Calculated properties

hexagonal GaTe [P63/mmc] was studied in OFR2, where its theoretical largest gap near EF equals 0.439 eV and its theoretical E_LUMO − E_HOMO equals 0.439 eV. Measurements on GaTe (P63/mmc) find a smallest direct gap of 1.45 eV (film, optical transmission). A neutral missing P atom (5-fold site) in La₃Cu₄P₄ [Immm, #71] (33-atom cell, from the pure elements) was studied in SevenNet-0 (machine-learned potential), where its formation energy E_f equals 2.7 eV. The (100) surface of Y2RhAl4Ge2 [I4/mmm] (4.2 Å film) was studied in hybrid DFT (HSE06), where its workfunction equals 3.9 eV. Within SevenNet-0 (machine-learned potential), Ag₈In(100) [I4/mmm, #139] (4.3 Å film) is found to have a surface energy σ of 0.9 J/m^2. Within r2SCAN+rVV10, a Ga-for-Mg substitution in Mg₂AgInS₄ [I-42m, #121] (1 in 10) is found to have a substitutional energy of 3.0 eV. Within hybrid DFT (HSE06), a Cd-for-Pd substitution in PdAl [P2₁3, #198] (1 in 32) is found to have a density of states within about 0.4 eV of the Fermi energy of 0.163 states/eV per atom. Within DFT (r2SCAN), L12 TiCo₃ (remark: doubtful) is found to have a density of states within about 0.4 eV of the Fermi energy of 0.734 states/eV per atom, an electron spin polarization in an energy window around EF of -89.67 % and a largest on-site spin moment of 1.341 μB. Pt3Bi4Te2 [P31m] was studied in hybrid DFT (HSE06), where its density of states within about 0.4 eV of the Fermi energy equals 0.363 states/eV per atom. ordered In₀.₂Al₀.₈P₀.₄As₀.₆ [Imm2, #44] was studied in DFT (r2SCAN), where its a-axis lattice constant equals 4.012 Å, its unit cell dimension b equals 4.013 Å and its lattice constant c equals 28.45 Å. WVO₄(010) [Pmn2₁, #31] (9.4 Å film) was studied in HSE12s, where its workfunction equals 6.0 eV. Within HSE12, Sr2CuGaO3S [P4/nmm] is found to have a theoretical E_gap of 2.5 eV. When Sr2CuGaO3S (P4/nmm) is measured, the band gap is 2.43 eV (powder, diffuse reflectance). Within r2SCAN+SOC, Sc₃Pt₂Ga₃ [P-62m, #189] is found to have an atomic volume of 18 Å^3/atom. An Al-for-Nb substitution (3-fold site) in hexagonal perovskite Ba₅Nb₄O₁₅ (1 in 4) was studied in M06-2X (remark: doubtful), where its theoretical largest gap near EF equals 4.063 eV. Experimentally, Ba5Nb4O15 (P-3m1) has an optical gap of 3.91 eV (at an unstated temperature, from the onset of diffuse reflectance, on a powder). Within DFT (PBEsol), a Cd-for-In substitution (site 1 of 2) in Sc₁₂CuIn₃ [P4/mmm, #123] (1 in 6) is found to have an a-axis lattice constant of 4.439 Å, a lattice constant c of 17.50 Å, an average bond length at the dopant site (12 nearest neighbors) of 3.145 Å and a ΔV/V (per-atom volumes) of -0.139 %. Within HISS, an Al-for-Mo substitution in powellite (CaMoO₄) (12.5% Al) (remark: doubtful) is found to have a theoretical largest gap near EF of 2.031 eV. When undoped CaMoO4 (I41/a) is measured, the band gap is 3.87 eV (powder, optical band gap). Within r2SCAN+SOC, Sr₂N₂Cl(010) [C2/c, #15] (8.1 Å film) (remark: doubtful: it includes the strain energy of another functional's geometry) is found to have a surface energy σ of 0.7 J/m^2.